Calculated properties

* beta-GaS [No. 194]: r²SCAN+rVV10 volume 21.6 Å³ per atom; vs expt.: volume 21.57 Å³/atom (diffraction)
* AgMgGaTe3 [C2221]: HSE06+D3 volume 30.1 Å³ per atom